formula	space group	system	theory	remark	result	experiment
TiCoGe	-	(10-10) film, about 10 Å thick (on the ordered crystal's own axes), with Ni for the outermost Co	DFT (PBEsol)	-	calculated band gap 0.0 eV	-
TlNaCs2F6	Fm-3m	substitutional Au impurity at the Tl site (Au_{Tl}), 1 out of 4	r2SCAN meta-GGA	-	net spin moment of the cell 2 μB; largest spin moment on one atom 1.086 μB	-
Al4Au5RhFe2	I4/mmm	-	MACE-MPA-0 (machine-learned potential)	-	bulk modulus 141 GPa	-
ordered Ga0.375Al0.625As	Cm	neutral As antisite on the Ga site (As_{Ga}) (site 2 of 2), 64-atom supercell	r2SCAN meta-GGA	-	mean outward shift of the defect site's first shell of neighbours 0.142 Å; largest shift of a host atom 0.166 Å	-
AuNb2C(11-20) surface	R3m	4.7 Å thin film	r2SCAN meta-GGA	-	surface energy 2.2 J/m²	-
Na2B2Se7	P-1	neutral B vacancy, 44-atom cell, from the pure elements	vdW-DF2	doubtful: it includes the strain energy of another functional's geometry	defect formation energy 1.8 eV	-
Mn2Sc2CSi2	I4/mmm	-	PET-OMat-S (machine-learned potential)	-	elastic constant C44 62.90 GPa; Poisson's ratio (Hill average) 0.252; longitudinal speed of sound in a polycrystal 7.566 km/s; transverse speed of sound in a polycrystal 4.355 km/s; elastic Debye temperature 597.8 K	-
Rh3Pd	I4/mmm	(100) surface, 3.8 Å film	r2SCAN+rVV10	doubtful: it includes the strain energy of another functional's geometry	surface energy 2.6 J/m²	-
SnSe	I4/mmm	-	HSE06 hybrid DFT	doubtful	calculated smallest direct gap 1.355 eV	SnSe (orthorhombic (GeS-type, Pnma)): smallest direct gap = 1.07 eV (single crystal, 20 K, photoreflectance)
Y2GeO5	C2/c	substitutional Cu impurity at the Ge site (Cu_{Ge}), 1 out of 4	DFT (PBEsol)	-	net spin moment of the cell 3 μB; largest spin moment on one atom 0.977 μB	-
NbS2Br2	-	sheet	HSE06 hybrid DFT	-	electron affinity 3.7 eV	-
Cd3BeTe2Se2	Cmm2	-	DFT (PBEsol)	-	energy of formation -0.4 eV per atom	-
Ni2TiHfSi2(100) surface	Pmn21	3.7 Å thin film	r2SCAN meta-GGA	-	density of states within about 0.2 eV of the Fermi level 0.707 states/eV per atom	-
Pd3Co11	P3m1	-	WC	doubtful: it includes the strain energy of another functional's geometry	energy of formation 0.1 eV per atom	-
AgAuK2O4(010) surface	Amm2	4.3 Å thin film	HSE06 hybrid DFT	-	electron affinity 2.1 eV	-
RhCo3Te4Br4	R3m	-	rVV10	-	elastic constant C44 7.43 GPa; highest zone-centre vibration of the computed cell 248.2 cm⁻¹; energy of mixing from CoTeBr and RhTeBr in the R3m structure 5.403 meV/atom; Poisson's ratio (Hill average) 0.300	-
AlFeMgO4	Imma	-	PBEsol+DMFT	-	largest lasting moment of a d shell in the paramagnet 4.721 μB; largest instantaneous moment of a d shell 4.747 μB	-
IrBa3O6(010) surface	C2/m	9.0 Å thin film	HSE06 hybrid DFT	not the ground state; doubtful: the cells may differ in a second way, such as a distortion that only some of them made, so their differences needn't come from the stated change	electron affinity 3.8 eV	-
RhPt2Ge4	C2/m	-	SevenNet-0 (machine-learned potential)	-	energy of formation -0.5 eV per atom	-
Hf2Cu2Ga	P4/mbm	neutral Cu vacancy, 30-atom cell, from the pure elements	r2SCAN+SOC	doubtful: it includes the strain energy of another functional's geometry	defect formation energy 1.2 eV	-
PtPd2Ge2(100) surface	Cmc21	7.6 Å thin film	HSEsol	doubtful	density of states within about 0.2 eV of the Fermi level 0.270 states/eV per atom	-
ZrWCoSi2	I-4m2	-	HSE06 hybrid DFT	-	density of states within about 0.2 eV of the Fermi level 0.330 states/eV per atom; spin polarisation near the Fermi level 0.52 %; largest spin moment on one atom 1.905 μB	-
TiNi2Cu	P4/mmm	neutral Ni-on-Cu antisite, 32-atom cell, from the pure elements	HSE06 hybrid DFT	doubtful: it includes the strain energy of another functional's geometry	defect formation energy -0.1 eV	-
PbSnNb6	Pm-3	-	DFT (PBEsol)	-	bulk modulus 173 GPa	-
Sn2Au5Co	Pm	-	HISS	-	density of states within about 0.4 eV of the Fermi level 0.261 states/eV per atom; spin polarisation near the Fermi level -0.52 %; largest spin moment on one atom 1.932 μB	-
FeAlCu2S4	I-4	-	N12	-	volume 18 Å³ per atom	-
Zn4Mg5(100) surface	I4/mmm	13.1 Å thin film	r2SCAN meta-GGA	-	mean distance to the nearest neighbour 2.759 Å; distance between the film's outermost nuclei 12.12 Å; shortest distance between two atoms 2.555 Å	-
AlVF5(001) surface	Immm	3.8 Å thin film	DFT (PBEsol)	doubtful: the cell isn't fully relaxed	surface energy 1.1 J/m²	-
SiC	Cm	-	DFT (PBEsol)	-	energy of formation 0.5 eV per atom	SiC (F-43m): formation enthalpy = -73.19 kJ/mol, or -0.3793 eV/atom (298.15 K)
Sr2AuAg3Al4	P-4m2	neutral Sr interstitial, 30-atom cell	r2SCAN meta-GGA	-	largest shift of a host atom 1.347 Å	-
rutile SnO2(101) surface	-	13.3 Å thin film	r2SCAN+SOC	-	calculated band gap 1.3 eV	SnO2 (P42/mnm): band gap = 3.6 eV (n-type)
Zn2CdTe3(010) surface	Imm2	19.7 Å thin film	HISS	-	calculated band gap 2.5 eV	-